Simulation summary

ordered NiGa0.25Al0.75 in P4/mmm, #123 by PBEsol+DMFT => long-time d-shell moment in the paramagnet (maximum over sites) 0.044 Bohr magnetons, largest unscreened (instantaneous) d-shell local moment 0.942 Bohr magnetons, ratio of the quasiparticle effective mass to the band mass 1.165
Al2Ti6O in Fm-3m, #225 by HSE06 (remark: without LO-TO splitting) => ω_max(Γ) 481 cm⁻¹
3R-tungsten diselenide in R3m, #160 by r2SCAN+D3(BJ) => computed direct gap Eg,dir 1.690 eV [experiment: WSe2 (P63/mmc): smallest direct gap = 1.62 eV (300 K, piezoreflectance)]
BaAs3 in C2/m, -0.8% biaxial strain in the (001) plane by r2SCAN+SOC => DOS near EF (about ±0.2 eV) 0.062 states/eV per atom
BeBa2N2 in I4/mmm, #139, uniaxial [100] strain of +1.5%, laterally clamped by evGW0@r2SCAN => computed direct gap Eg,dir 1.781 eV
1T-hafnium diselenide in P-3m1, #164, -0.5% uniaxial deformation along [0001] by HSE06+D3(BJ) => computed bandgap 1.2 eV [experiment: unstrained HfSe2 (CdI2-type layered hexagonal, P-3m1): band gap = 1.22 eV (single crystal, 300 K, optical absorption)]
Zn3BeS4 in P-43m, #215 by PBEsol => lowest zone-centre optic mode frequency (negative when imaginary) 92.35 cm⁻¹, ε∞ (isotropic average) 5.909, polarization-averaged long-wavelength refractive index 2.431, birefringence (ne − no) 0.000
Zn3CdSe3Te in Pmm2, #25, +2.4% uniaxial deformation along [010] by HISS+SOC => computed bandgap 1.9 eV
WSi3C4 in Amm2, #38, ε_biax = -4.5% in the (001) plane by LDA => DOS near EF (about ±0.2 eV) 0.224 states/eV per atom
BiOsBa2O6 in R-3, #148, under 6 GPa by HSE06 (remark: not the ground state) => computed bandgap 2.1 eV
PbZnBr4 in P2/m, #10 by HSE06+D3(BJ) => computed bandgap 3.3 eV
YTiAg4 in Cmmm by optB88-vdW (remark: doubtful: it includes the strain energy of another functional's geometry) => formation energy from the elements -0.1 eV atom⁻¹